At the GFN1-xTB (tight binding) level, SnGeSi6C8 (#8) shows a volume of 11.6 Å³ per atom.

At the PET-OMat-S (machine-learned potential) level, ZnCdSe2 (#26) shows a volume of 26.6 Å³ per atom.

At the rVV10 level, ScSnGeSbSe5 (P3m1) shows a volume of 26.2 Å³ per atom.

At the PBE level, Zn4SSeTe2 (#8) shows a volume of 25.4 Å³ per atom.

According to PET-OMat-S+D3(BJ) (machine-learned potential), SiGe5N8 (#6) has a volume of 12.1 Å³ per atom.

According to MACE-MPA-0 (machine-learned potential), Zn4SO3 (P3m1) has a volume of 14.1 Å³ per atom.

According to PBEsol, monoclinic cobalt diarsenide has a volume of 15.1 Å³ per atom. As measured, it has a volume of 15.42 Å³/atom (diffraction).

According to r²SCAN, diamond-cubic Ge (Fd-3m) has a volume of 22.8 Å³ per atom. In experiments on it, the volume is 22.64 Å³/atom (298 K, diffraction).

According to PBEsol, HfWCo (Fmmm) has a volume of 15.0 Å³ per atom.

At the MACE-MPA-0 (machine-learned potential) level, MoTa3Ge4Si4 (#107) shows a volume of 15.1 Å³ per atom.

According to PBEsol, Zr2GeSi3O12 (#3) has a volume of 15.0 Å³ per atom.

According to MACE-MPA-0 (machine-learned potential), HfSiO4 (Cmmm) has a volume of 10.2 Å³ per atom. Experiment gives HfSiO4 (I41/amd) a volume of 10.73 Å³/atom (diffraction).